First-principles data

As measured, K2Hg3Ge2S8 (C2) has a volume of 25.76 Å³/atom (293 K, diffraction). With DFT (PBE), we obtain for K2Hg3Ge2S8 (C2) a volume of 28.1 Å³/atom. Calculations on Li2AlCrS4 (P-3m1) with DFT (PBE) yield a volume of 15.9 Å³/atom. With PBEsol, at 300 K with vibrations, we obtain for Y2Ir5B4 (Fmmm) a volume at 300 K with vibrations by PBEsol of 13.65 Å³ per atom. With HSE06 hybrid DFT, we obtain for KLiPdS2 (C2/m) a theoretical band gap of 1.91 eV. Calculations on Na2LiPb (P4/nmm) with r2SCAN meta-GGA yield a formation energy of -0.26 eV/atom. Calculations on BaB2O3F2 (Pnc2) with r2SCAN meta-GGA yield a shear modulus of 69 GPa and a Young's modulus of 169 GPa. Calculations on CsNa5S3 (P4/nmm) with r2SCAN meta-GGA yield a theoretical band gap of 2.87 eV. Measurements on SnI2 (C2/m) find a cohesive energy of 168 kcal/mol, or 2.43 eV per atom (298 K). Measurements on SnI2 (monoclinic, C2/m) find a density of 5.21 g/cm³. With r2SCAN+rVV10, we obtain for SnI2 (P-3m1) a density of 5.07 g/cm³, an energy above competing phases of -187 meV/atom and a cohesive energy of 2.65 eV/atom. Calculations on LiNdO2 (P-4m2) with HSE06 hybrid DFT (remark: 4f levels left out) yield a theoretical least direct gap of 5.41 eV. Calculations on K4ZnP2 (R-3m) with r2SCAN meta-GGA yield a formation energy of -0.53 eV/atom. With r2SCAN meta-GGA, we obtain for Fe4AlGe3 (R3) a magnetic moment of 0.93 μB/atom. Calculations on Na(HF)2F·H2O (C2221) (orbitals: F H Na O) with r2SCAN+rVV10 yield an exfoliation energy of 12.7 meV/Å², a share of F s at the top of a free layer's filled states of 0.0 %, a share of F p at the top of a free layer's filled states of 4 %, a share of H s at the top of a free layer's filled states of 0.0 %, a share of Na s at the top of a free layer's filled states of 0.0 % and a share of O s at the top of a free layer's filled states of 0.0 %. Calculations on stannite CuZn2InS4 with r2SCAN+rVV10 yield a magnetic moment of 0.00 μB/atom. With DD-r2SCANH with spin-orbit coupling, we obtain for (C4H8S2)(Br2) (C2/m) a theoretical band gap of 3.19 eV. Calculations on SrFe2N3 (P21/c) with r2SCAN meta-GGA yield a volume of 15.0 Å³/atom. Calculations on Rb17Gd5O16 (P21/m) with r2SCAN meta-GGA (remark: the magnetic order is undecided) yield a largest atomic moment of 6.79 μB, a magnetisation of 0.00 T and a lead of parallel spins over the best other order of -1 meV per magnetic atom. Calculations on Lu2Cd3S6 (C2/m) with r2SCAN+rVV10 yield a bulk modulus of 62 GPa. In experiments on NaCl (Fm-3m), the electronic permittivity is 2.33 (rocksalt, long-wavelength electronic). Calculations on NaCl with r2SCAN meta-GGA yield an electronic permittivity by r2SCAN of 2.42. As measured, NaMgSb (P4/nmm) has a volume of 27.57 Å³/atom (diffraction). With r2SCAN meta-GGA, we obtain for NaMgSb (P63mc) a volume of 25.8 Å³/atom. Calculations on PrCr2B6 (Immm) with DFT (PBE) yield a density of 5.99 g/cm³, an energy above competing phases of 22 meV/atom and a states at Fermi level of 0.48 per eV per atom. Calculations on Ca5CdPb3 (P63/mcm) with r2SCAN meta-GGA yield a density of 5.71 g/cm³, an energy above competing phases of 35 meV/atom, a cohesive energy of 2.83 eV/atom and a states at Fermi level of 0.67 per eV per atom. Calculations on Y6OsCdZn (Immm) with r2SCAN meta-GGA yield a formation energy of -0.26 eV/atom. With r2SCAN meta-GGA, we obtain for KPtAs (P63/mmc) (non-spin-polarized) a shear modulus of 18 GPa and a Young's modulus of 48 GPa. When CaGaGeH (P3m1) is measured, the volume is 17.90 Å³/atom (diffraction). With DFT (PBE), we obtain for CaGaGeH (P3m1) a volume of 17.9 Å³/atom.